DFT results

## Rh₅Fe₂V [Pbam]
r2SCAN results
density of states at the Fermi level: 0.46 per eV per atom

## Th₂CP [R3̄m]
r2SCAN results
perceptual lightness L*: 63
a* coordinate in CIELAB color space: 3
CIELAB b*: -2
C*_ab: 4

## Ca2HfTaAs4 [P2/m]
r2SCAN results
remark: metallic, and in good metals electrons carry most of the heat
Pugh ratio (K/G): 1.50
speed of sound (longitudinal): 4.79 km/s
v_t: 2.85 km/s
average speed of sound: 3.16 km/s
Debye temp.: 336 K
amorphous limit of the lattice thermal conductivity: 0.75 W/m-K

## RhNi₃Fe₂ [Cmmm]
r2SCAN results
real permittivity ε′ at 633 nm: -5.3
imaginary part of the dielectric function at 633 nm: 34

## MnK₂Br₂F₂ [I4/mmm]
r2SCAN+U results
density-of-states mass of conduction electrons: 0.44 m_e
300 K effective density of conduction-band states N_C: 7.4e+18 per cm³
energy separation to the next conduction band of the same spin: 0.41 eV
hole eff. mass: 2.9 m_e
density-of-states mass m_d* for holes: 3.1 m_e
effective density of states in the valence band at 300 K: 1.4e+20 per cm³

## Al₂CaSe₄ [Cccm]
r2SCAN+rVV10 results
number of electrons in occupied 3p states per Al atom: 1.7
number of electrons in occupied 4p states per Se atom: 4.8
occupied Se 4p band center relative to the valence band maximum: -1.97 eV

## SrYbSi4N7 [P63mc]
r2SCAN results
zz component of the Sr electric-field-gradient tensor in its principal axis system: -0.125 ×10²¹ V/m²
(V_xx − V_yy)/V_zz at the Sr site: 0.21
magnitude of e²qQ/h at the Sr site: 0.924 MHz
highest NQR transition frequency for Sr: 0.153 MHz

## InV₆Sb [Pm3̄]
r2SCAN results
R(450 nm): 54 %
R(550 nm): 57 %
R(633 nm): 54 %
R(650 nm): 54 %

## Ho₂CuS₂O₁₄Te₂ [P1̄]
r2SCAN results
hole mass m_h at 12° off the b-axis: 49 m_e

## AlAg₂GeTe₄ [Pmn2₁]
r2SCAN+rVV10 results
average Ag Bader charge: 0.14 e
average Al Bader charge: 1.97 e
average Ge Bader charge: 0.46 e
average Te Bader charge: -0.68 e

## InZn₂Pt₂PdZr₃ [Amm2]
r2SCAN results
C44: 50.3 GPa
C55: 69.0 GPa
C66: 77.6 GPa

## Rb₇DyFe₆O₃₄P₈ [P1̄]
r2SCAN+U results
net moment of the non-4f electrons: 10.00 μB per formula unit
magnetization excluding 4f moments: 0.14 T

## VCsP₂S₇ [C2]
r2SCAN results
density-of-states mass of conduction electrons: 8.2 m_e
300 K effective density of conduction-band states N_C: 5.9e+20 per cm³
energy separation to the next conduction band of the same spin: 1.02 eV
hole eff. mass: 7.8 m_e
density-of-states mass m_d* for holes: 4.7 m_e
effective density of states in the valence band at 300 K: 2.6e+20 per cm³

## Ga₁₂NiCe₂ [P4/nbm]
r2SCAN results
volume: 18.6 Å^3/atom
experimental value: volume 18.83 Å³/atom (298 K, diffraction)

## C32H28N2S4 [P-1]
HSE06 results
computed E_g^dir: 3.72 eV
computed E_g (with SOC): 3.70 eV

## ZnPd₆Ba₂P [R3̄m]
r2SCAN results
imaginary part of the interband dielectric function at 0.5 eV: 24
imaginary part of the interband dielectric function at 0.75 eV: 20
imaginary part of the interband dielectric function at 1 eV: 30
imaginary part of the interband dielectric function at 1.25 eV: 27
imaginary part of the interband dielectric function at 1.5 eV: 24
imaginary part of the interband dielectric function at 2 eV: 18

## C₂₁H₁₉N₃O₄ [P1]
HSE06 results
computed E_gap: 4.01 eV

## GeSb₃ [R3̄m]
r2SCAN+rVV10 results
C11: 94.1 GPa
C12: 39.2 GPa
C13: 19.4 GPa
C33: 38.4 GPa
C44: 3.8 GPa
C14: -0.4 GPa

## IrRh₅Hf₆ [Immm]
r2SCAN results
Hf–Rh nearest-neighbor distance: 2.72 Å
Hf–Ir nearest-neighbor distance: 2.80 Å

## PmAgNa₂Br₆ [R3]
r2SCAN+rVV10 results
m_e* in the ab plane: 1.0 m_e
m_e* along c: 0.98 m_e

## AgMgLaSi₂ [I4̄m2]
r2SCAN results
volume: 20.4 Å^3/atom

## MnPbSr₂Br₈ [P2/m]
HSE06 results
maximum absolute local magnetic moment on Mn (atomic-sphere integration): 4.59 μ_B

## CsNiSe₂O₈ [R3̄]
r2SCAN+U results
Se–O nearest-neighbor distance: 1.62 Å
Ni–O nearest-neighbor distance: 1.96 Å
Cs–O nearest-neighbor distance: 3.12 Å

## Mn₂Ce₅B₆ [R3̄m]
r2SCAN results
Ce 5d partial density of states at the Fermi level per eV per Ce atom: 0.30
Ce 4f partial density of states at the Fermi level per eV per Ce atom: 1.42
Mn 3d partial density of states at the Fermi level per eV per Mn atom: 0.45
B 2p partial density of states at the Fermi level per eV per B atom: 0.064